Simulation summary

| crystal | space group | functional | remark | V/N [Å³ per atom] | measured |
|---|---|---|---|---|---|
| Ce3Ga3Ge2O10S3 | P-62c | SCAN | - | 15.6 | - |
| monoclinic Sr2CaWO6 | - | r²SCANh | - | 13.8 | volume = 13.84 Å³/atom (293 K, diffraction) |
| CdI2-type CoBr2 | - | HSE06 hybrid DFT | - | 28.5 | - |
| Bi2Hg3S2Cl8 | C2/m | RPBE | it relaxed far from the starting structure | 35.1 | volume = 26.40 Å³/atom (293 K, diffraction) |
| orthorhombic GeSe | - | MS2 | - | 22.7 | volume = 22.91 Å³/atom (diffraction) |
| Na2Ta4O11 | R-3c | HSE06 hybrid DFT | - | 12.0 | volume = 11.99 Å³/atom (diffraction) |
| Cs2HgSn3Se8 | P212121 | BLYP | it relaxed far from the starting structure | 44.2 | volume = 33.20 Å³/atom (293 K, diffraction) |
| B2 HfCo | - | revPBE+D3 | - | 15.3 | volume = 15.84 Å³/atom (diffraction) |